First-principles data

According to PBEsol, Lu₄O in Pm3̄m has a resistivity ρ at 300 K of 51.0 uOhm cm.

At the r2SCAN level, Sn₅Ge₂Pb₃ in Imm2 shows a theoretical density of 6.532 g/cc, a ⟨dNN⟩ of 2.790 angstrom, a unit-cell edge length a of 4.575 angstrom, a unit-cell edge length b of 4.579 angstrom, a lattice parameter c of 33.02 angstrom and a mean distance d_avg of the 4 nearest atoms from the Pb site of 2.941 angstrom.

According to HSE06, Ge₅Sb₃ in Pm3̄m has a formation energy per atom of 0.29 eV per atom.

According to BEEF-vdW, NiPtAg2O4 in P2/m (+3% uniaxial strain along [010], other dimensions held) has an energy difference ΔE with respect to the unstrained lattice of 7.613 meV per atom and a uniaxial normal stress (compression negative) of 6.145 GPa.

At the r2SCAN level, anatase hafnium dioxide (uniaxially strained by +1% along [001]) shows a V/N of 13.9 Å³ per atom. When unstrained HfO2 (P21/c) is measured, the volume is 11.53 Å³/atom (diffraction).

According to r2SCAN+D3(BJ), ilmenite-type lithium metatantalate in R3̄ has a calculated minimum direct energy gap of 5.017 eV. Experimentally, LiTaO3 (R3c) has a smallest direct gap of 4.9 eV (298 K).

According to r2SCAN, ZnSiN₂ (zinc silicon nitride) in R3̄m (uniaxially strained by -0.5% along [112̄0]) has a V/N of 8.5 Å³ per atom.

At the AM05+U+SOC level, Mn₂BaSb₂O in P4/mmm shows a density of states N(E) averaged over approximately EF ± 0.4 eV of 0.473 states/eV per atom, a largest atomic spin magnetic moment of 4.033 μB and a largest absolute orbital contribution to an atom's magnetic moment of 0.008 μB.

According to BEEF-vdW, Sn₂Na₅ in R3̄m has a formation energy per atom of -0.17 eV per atom.

According to PET-MAD-S 1.6 (machine-learned potential), V₄C₂AsSe in P6̄m2 has a shear modulus (VRH average) of 113.8 GPa, a polycrystalline Young's modulus (Hill) of 282.4 GPa, an elastic constant C11 of 319.4 GPa, an elastic constant C12 of 109.9 GPa, an elastic constant C13 of 110.3 GPa and an elastic constant C33 of 334.6 GPa.

At the HSE06 level, GaRuSr in P4/nmm shows a formation energy per atom of -0.36 eV per atom.

At the GFN1-xTB (tight binding) level, Ge3Si5 in P-4m2 (+1.2% biaxial strain in the (110) plane) shows a calculated minimum direct energy gap of 0.379 eV.

According to PBEsol, IrV₄ in C2/m has a compression modulus of 244 GPa.

According to PBEsol, ScYO₂S in P4mm has a V/N of 16.6 Å³ per atom.

At the PET-OMAD-S (machine-learned potential) level, Si3C in P-3m1 shows a V/N of 14.5 Å³ per atom.

At the SOGGA11 level, wurtzite boron monophosphide in P6₃mc (uniaxially strained by -1.2% along [0001]) shows a static dielectric constant κ of 9.6. Measurements on unstrained BP (cubic, F-43m) find a static permittivity of 11 (298 K).

At the PBEsol level, GaAl₂N₂As in P3m1 shows a V/N of 13.7 Å³ per atom.

According to LDA, Heusler GaRu₂Nb has a V/N of 14.1 Å³ per atom.

According to HSE06, GaCoBa₂ in R3m (at the lattice parameters of Ba₂PtGa) (remark: without LO-TO splitting) has a highest Γ-point phonon frequency of 165 cm⁻¹.

At the LDA level, Pt₂SeS in Fmmm (uniaxially strained by -1.5% along [100]) shows a calculated minimum direct energy gap of 0.147 eV.

At the HSE06 level, cubic disodium tungstate shows a calculated electronic band gap of 6.73 eV.

At the PBEsol level, Ba₄K₄As₃P in P4̄3m shows a CBM effective mass of 0.24 m₀.

According to PET-OMat-S (machine-learned potential), TiAgZn2 in Fm-3m has a formation energy per atom of -0.09 eV per atom.

According to PBEsol, Hf2ZrTi3N6 in C2/m (at 6 GPa) has a V/N of 10.2 Å³ per atom.